mBEEF predicts that the AgSbS(100) surface (space group Pnma) (d_slab = 12.3 Å) (remark: doubtful: it includes the strain energy of another functional's geometry) has a surface energy σ of 0.18 J m⁻². r²SCAN predicts that a H_i^0 center in RuRh2Al3 (space group P4/mmm) (calculated in a cell of 24 atoms) has a density of electronic states g(E) within roughly 0.4 eV on either side of the Fermi level of 0.214 states/eV per atom. r2SCAN+rVV10 predicts that Si substituting for Sb (site 4 of 5) in InSb5Te9 (space group P3m1) (6.67% Si) (remark: doubtful: the moment doesn't fit the electron count, so bands are partly filled on this k-mesh) has a net spin magnetization integrated over the cell of 0.723 μB and a max. atomic spin moment m_s of 0.102 μB. DSH gives a Be_Ga center in hexagonal InGaO3 (space group P6_3/mmc) (1 out of 6) (remark: doubtful) a calculated largest energy gap near the Fermi level of 1.756 eV, a calculated ε(lowest unoccupied) − ε(highest occupied) of 1.756 eV and a net spin magnetization integrated over the cell of 1 μB. Experimentally, undoped InGaO3 (β-Ga2O3 type, C2/m) has a band gap of 3.3 eV (approximate). r²SCAN gives the Ta4W3Mo4(110) surface (space group C2/m) (d_slab = 13.3 Å) a density of electronic states g(E) within roughly 0.2 eV on either side of the Fermi level of 0.662 states/eV per atom. r2SCAN+SOC gives the HfTiTa2Ge2(100) surface (space group I4mm) (d_slab = 7.6 Å) a density of electronic states g(E) within roughly 0.2 eV on either side of the Fermi level of 0.991 states/eV per atom. r²SCAN predicts that BaMg3La2 (space group P4/mmm) has an a of 4.072 Å and a cell length c of 12.54 Å. r²SCAN gives N substituting for S in RbTlS (space group P3m1) (1 in 9) a net spin magnetization integrated over the cell of 1 μB. PBEsol predicts that a neutral Au vacancy (next to 3 Al, 3 Au and 3 Ga) in Au3GaAl2 (space group P21/m) (24-atom cell) has a density of electronic states g(E) within roughly 0.4 eV on either side of the Fermi level of 0.290 states/eV per atom. PBEsol gives Be2Zn2Te3S (space group Cm) a static dielectric constant κ of 10.7. r2SCAN+D3(BJ)-ATM predicts that a Ga_Ge center in perovskite ZnGeO3 (space group Pnma) (1 out of 8) has a net spin magnetization integrated over the cell of 0.960 μB and a max. atomic spin moment m_s of 0.059 μB. HSE06 gives the In3B2PAs4(100) surface (space group Imm2) (d_slab = 5.7 Å) a calculated band gap of 0.00 eV. PBEsol predicts that tetragonal Ru2Si3 has a volume per atom of 13.7 Å³ per atom. In experiments on it, the volume is 13.47 Å³/atom (diffraction). GAM gives MoRu2Ni (space group P4/mmm) a density of electronic states g(E) within roughly 0.4 eV on either side of the Fermi level of 0.912 states/eV per atom. PET-MAD-S 1.6+D3(BJ) (machine-learned potential) predicts that Hf3SnSe8 (space group P2/m) has a volume per atom of 25.5 Å³ per atom. HSE06 gives the γ-MnSe(10-10) surface (d_slab = 3.6 Å) (remark: not the ground state) an EA of 2.90 eV. r2SCAN+rVV10 gives a Fe_Co center in MgCo2P2 (space group I4/mmm) (1 out of 10) a density of electronic states g(E) within roughly 0.4 eV on either side of the Fermi level of 0.494 states/eV per atom. HSE06 predicts that a V_O^0 center (next to 1 Cu and 2 Si) in CuGaSi2O6 (space group R3) (40-atom supercell, elemental reference states) (remark: doubtful: it includes the strain energy of another functional's geometry) has an energy of formation of 4.69 eV. r2SCAN-L predicts that Ti3Ir (space group Immm) (remark: doubtful: it includes the strain energy of another functional's geometry) has a formation energy of -0.58 eV atom⁻¹. HSEsol gives Au6Ag5In (space group Immm) a density of electronic states g(E) within roughly 0.4 eV on either side of the Fermi level of 0.237 states/eV per atom. PBEsol gives a Ni_Mn center in A-site-ordered perovskite YMn3Al4O12 (1 out of 6) (remark: not the ground state; doubtful: the moment doesn't fit the electron count, so bands are partly filled on this k-mesh) a net spin magnetization integrated over the cell of 20.46 μB and a max. atomic spin moment m_s of 3.624 μB. PBEsol predicts that a neutral Rb interstitial in RbLaSiC4N8 (space group I-4) (30-atom cell, from the pure elements) has an energy of formation of 0.98 eV. WC gives the TiNi4(110) surface (space group I4/m) (d_slab = 4.0 Å) a vacuum work function of 4.40 eV. HSE06 predicts that the LaCuGe2(001) surface (space group Cmcm) (d_slab = 8.4 Å) has a calculated band gap of 0.00 eV.